Calculated properties

formula	symmetry	method	result	lab value
hexagonal HScSe	No. 187	diffusion Monte Carlo on cohesion (with LDA's fixed nodes, against r2SCAN)	diffusion Monte Carlo correction to the cohesive energy -0.06 eV atom⁻¹	-
rhombohedral CrF6KMg	No. 160	r2SCAN+U	crystal density 3.18 g/cm^3	-
orthorhombic AgAlMg	No. 63	r2SCAN meta-GGA	heat of formation -0.15 eV atom⁻¹	-
BaTcP	P4/nmm	r2SCAN meta-GGA	crystal density 5.31 g/cm^3; energy relative to the most stable decomposition products 86 meV atom⁻¹; cohesive energy per atom 4.72 eV atom⁻¹; density of states at the Fermi level 0.68 per eV per atom	-
manganese metagermanate ilmenite	-	r2SCAN+rVV10	crystal density 5.63 g/cm^3; energy relative to the most stable decomposition products -11 meV atom⁻¹; cohesive energy per atom 5.15 eV atom⁻¹	MnGeO3 (orthopyroxene, Pbca): density 4.777 g/cm³ (calculated from lattice constants, X-ray diffraction)
rhombohedral B2CrFeO6	No. 148	Slack's formula on r2SCAN's elastic constants	lattice thermal conductivity at room temperature from the Slack model 23.0 W m⁻¹ K⁻¹	-
trigonal Mg2P2Sr	No. 164	LAK	computed min. direct gap 2.92 eV	-
Cs2IrF6	P-3m1	DFT (PBE)	total magnetic moment per atom 0.00 μ_B/atom	-
rhombohedral EuKO2	No. 166	r2SCAN meta-GGA	volume 16.9 Å³ per atom	-
tetragonal LaNi2P2	No. 129	the RPA on formation and cohesion (on PBEsol's orbitals)	RPA formation energy -0.99 eV atom⁻¹	-
trigonal La2O12U3	No. 164	r2SCAN meta-GGA	volume 13.7 Å³ per atom	-
Gd2Mn2I	P63/mmc	DFT (PBE)	largest atom-resolved magnetic moment 6.96 Bohr magnetons; saturation magnetization 1.35 T; Fermi-level spin polarization magnitude 21 %	-
Ta2Ni3	P4/mmm	r2SCAN meta-GGA	volume 13.4 Å³ per atom	-
tetragonal Ca3LaSbTe3	No. 129	r2SCAN meta-GGA	volume 33.4 Å³ per atom	-
monoclinic AgAsSe2	No. 14	r2SCAN meta-GGA	volume 24.9 Å³ per atom	AgAsSe2 (R-3m): volume 22.54 Å³/atom (diffraction)
P-gold(I) bromide	-	r2SCAN meta-GGA	volume 29.3 Å³ per atom	volume 28.02 Å³/atom (diffraction)
rhombohedral LiO3RbTe	No. 146	DFT (PBE)	volume 22.9 Å³ per atom	-
triclinic BiCoF6	No. 2	HSE06 hybrid DFT	volume 16.8 Å³ per atom	-
tetragonal H4Ni7Rh4	No. 139	r2SCAN meta-GGA	crystal density 9.99 g/cm^3; energy relative to the most stable decomposition products 45 meV atom⁻¹; cohesive energy per atom 4.21 eV atom⁻¹; density of states at the Fermi level 0.80 per eV per atom	-
tetragonal ClNdTe	No. 129	DFT (PBE)	crystal density 6.15 g/cm^3	-
ScNiAs	F-43m	r2SCAN meta-GGA	heat of formation -1.08 eV atom⁻¹	-
tetragonal calcium stannate (CaSnO3)	No. 140	HSE06 hybrid DFT	total magnetic moment per atom 0.00 μ_B/atom	-
Be2PN3	Cmc21	the RPA on formation and cohesion (on PBEsol's orbitals)	RPA formation energy -1.07 eV atom⁻¹; atomisation energy per atom within the random phase approximation (RPA) 5.11 eV atom⁻¹	-
LaZnSn2	I4/mmm	r2SCAN meta-GGA	heat of formation -0.56 eV atom⁻¹	-